{"compound": "zinc-blende SiGe", "system": "at 6 GPa", "method": "HSE06 hybrid DFT", "calculated band gap [eV]": 1.03, "observed": "Si0.5Ge0.5 (alloy, amorphous): optical gap = 1.43 eV (film, hydrogenated a-Si,Ge:H, about 50 at.% Ge, magnetron sputtered, Tauc plot)"}
{"compound": "Ba2Sc2P2N", "space_group": "I4/mmm", "method": "DFT-LDA", "D(E) averaged from about 0.2 eV below to about 0.2 eV above E_F [states/eV per atom]": 0.500}
{"compound": "Cs2Li3I5", "space_group": "C2/m", "method": "WC", "remark": "doubtful: it includes the strain energy of another functional's geometry", "E_f [eV per atom]": -1.51}
{"compound": "HgBe2S2Se", "space_group": "R3m", "method": "DFT (PBEsol)", "average electron effective mass [m_e]": 0.11}
{"compound": "In2Se", "space_group": "C2/m", "method": "HSEsol", "remark": "doubtful: this method may have relaxed the cell to another structure than the given one", "D(E) averaged from about 0.2 eV below to about 0.2 eV above E_F [states/eV per atom]": 0.190}
{"compound": "GaAl4P5", "space_group": "I-4m2", "method": "HSE06 hybrid DFT", "calculated minimum direct band gap [eV]": 2.411}
{"compound": "TiTa3Nb2C3", "space_group": "P3m1", "method": "PET-OMat-S (machine-learned potential)", "E_f [eV per atom]": -0.59}
{"compound": "InP", "space_group": "P6_3/mmc", "system": "at 2 GPa", "method": "HSE06 hybrid DFT", "volume [Å³ per atom]": 20.4, "observed": "InP (F-43m) at ambient pressure: volume = 25.03 Å³/atom (diffraction)"}
{"compound": "KAgSbCl6", "space_group": "C2", "method": "PET-MAD-S 1.6 (machine-learned potential)", "frequency of the lowest Γ-point optical mode (negative values denote imaginary frequencies) [cm^-1]": 10.00}
{"compound": "NbVFe", "space_group": "Imma", "system": "biaxially strained by +2.4% in the (010) plane", "method": "r2SCAN meta-GGA", "remark": "doubtful", "volume [Å³ per atom]": 14.1}
{"compound": "Ni3Cu2Ge", "space_group": "Cmmm", "method": "HSE06 hybrid DFT", "frequency of the lowest Γ-point optical mode (negative values denote imaginary frequencies) [cm^-1]": 122.0}
{"compound": "In3AsSb2", "space_group": "P-4m2", "method": "r2SCAN meta-GGA", "remark": "without LO-TO splitting", "maximum zone-center phonon frequency (no LO-TO splitting) [cm^-1]": 204}
{"compound": "AuAg", "space_group": "Fd-3m", "method": "DFT (PBEsol)", "volume [Å³ per atom]": 16.8}
{"compound": "Cu2Ag2In", "space_group": "Cm", "method": "DFT-LDA", "remark": "doubtful: it includes the strain energy of another functional's geometry", "energy relative to the composition-weighted average of Ag4In and Cu4In in their I4/m forms [meV atom⁻¹]": 51.48}
{"compound": "Zn3CdSSeTe2", "space_group": "Cm", "method": "r²SCAN+D3(BJ)", "remark": "doubtful: it includes the strain energy of another functional's geometry", "energy relative to the composition-weighted average of Cd4SSeTe2 and Zn4SSeTe2 in their I-42m forms [meV atom⁻¹]": 6.661}
{"compound": "SrAg6F8", "space_group": "R-3", "system": "+1.5% uniaxial strain parallel to [1-100]", "method": "DFT (PBEsol)", "remark": "without LO-TO splitting", "maximum zone-center phonon frequency (no LO-TO splitting) [cm^-1]": 356}
{"compound": "AgAlSe2", "space_group": "P3m1", "system": "biaxially strained by -0.5% in the (0001) plane", "method": "HSE06 hybrid DFT", "calculated minimum direct band gap [eV]": 1.985, "observed": "unstrained AgAlSe2 (I-42d): band gap = 2.55 eV"}
{"compound": "Re3Si4", "space_group": "I4/mmm", "system": "at 8 GPa", "method": "r2SCAN meta-GGA", "frequency of the lowest Γ-point optical mode (negative values denote imaginary frequencies) [cm^-1]": 74.11}
{"compound": "Ag6AsPS8", "space_group": "Pm", "system": "-2.4% strain along the [100] axis, no transverse cell relaxation", "method": "DD-PBE0", "calculated minimum direct band gap [eV]": 1.817}
{"compound": "chalcopyrite ZnSiAs2", "system": "at 2 GPa", "method": "r2SCAN meta-GGA", "lattice constant a [angstrom]": 5.560, "lattice parameter c [angstrom]": 10.84, "mass per unit volume [g cm⁻³]": 4.823, "average distance from each atom to its closest neighbor [angstrom]": 2.368, "minimum distance from Si to its nearest neighbors [angstrom]": 2.348, "longest center-to-vertex distance in the Si coordination polyhedron [angstrom]": 2.348, "observed": "ZnSiAs2 (I-42d) at ambient pressure: density = 4.69 g/cm³ (298 K, pycnometry); ZnSiAs2 (chalcopyrite, I-42d) at ambient pressure: a = 5.611 Å (298 K)"}
{"compound": "HgO2", "space_group": "Pa-3", "system": "at 5 GPa", "method": "HSE06 hybrid DFT", "remark": "doubtful", "calculated band gap [eV]": 1.01}
{"compound": "BaGaSi", "space_group": "P-6m2", "method": "optB88-vdW", "volume [Å³ per atom]": 26.8}
{"compound": "Ba2Er2O5", "space_group": "C2/m", "system": "biaxially strained by +2.25% in the (010) plane", "method": "r2SCAN meta-GGA", "largest on-site spin moment [μ_B]": 2.927}
{"compound": "PbHgBr2I2", "space_group": "C2/m", "method": "HSE06+D3(BJ)", "remark": "doubtful", "average electron effective mass [m_e]": 0.27}
{"compound": "Sr4B2O6BrCl", "space_group": "P3m1", "method": "MACE-MPA-0+D3(BJ) (machine-learned potential)", "Voigt–Reuss–Hill shear modulus [GPa]": 28.24, "VRH-averaged elastic modulus E [GPa]": 73.43, "C11 [GPa]": 135.4, "C12 [GPa]": 50.70, "C13 [GPa]": 28.67, "C33 [GPa]": 85.59}
{"compound": "MgZrNi4", "space_group": "F-43m", "method": "HSE06 hybrid DFT", "frequency of the lowest Γ-point optical mode (negative values denote imaginary frequencies) [cm^-1]": 97.98}
{"compound": "Ca2PdNiZn", "space_group": "Imm2", "system": "+1.5% biaxial strain in the (001) plane", "method": "PET-OMat-S (machine-learned potential)", "frequency of the lowest Γ-point optical mode (negative values denote imaginary frequencies) [cm^-1]": 83.44}
{"compound": "C49-TiSi2", "system": "+1.5% uniaxial strain parallel to [001]", "method": "PET-OMat-S (machine-learned potential)", "volume [Å³ per atom]": 14.5, "observed": "unstrained TiSi2 (Fddd): volume = 14.14 Å³/atom (diffraction)"}
{"compound": "Pb5ZnSe2Te4", "space_group": "P3m1", "method": "vdW-DF-C09", "directional harmonic mean hole mass ⟨1/m_h*⟩⁻¹ [m_e]": 0.590}
{"compound": "BaNiSn2Ge", "space_group": "I4mm", "method": "WC", "E_f [eV per atom]": -0.54}
{"compound": "SrMg2H6", "space_group": "P-31m", "system": "-2.25% biaxial strain in the (11-20) plane, other dimensions held", "method": "HSE06 hybrid DFT", "calculated minimum direct band gap [eV]": 3.966, "energy relative to the unstrained structure [meV atom⁻¹]": 3.872, "average in-plane stress (tensile positive) [GPa]": -2.207}
{"compound": "Zn2CdGe3As6", "space_group": "C2", "method": "vdW-DF-cx", "D(E) averaged from about 0.4 eV below to about 0.4 eV above E_F [states/eV per atom]": 0.139}